| Compound | Space group | Theory | Volume [Å³/atom] | measured |
|---|---|---|---|---|
| cubic perovskite barium zirconate | - | HSEsol | 14 | volume = 14.73 Å³/atom (diffraction) |
| orthorhombic mercuric sulfate | Pmn2_1 | rVV10 | 13 | volume = 12.65 Å³/atom (diffraction) |
| orthorhombic lithium perchlorate | Pnma | SCAN | 12 | volume = 11.91 Å³/atom (173 K, diffraction) |
| yttrium aluminum garnet (YAG) | - | B3LYP | 11 | volume = 10.83 Å³/atom (diffraction) |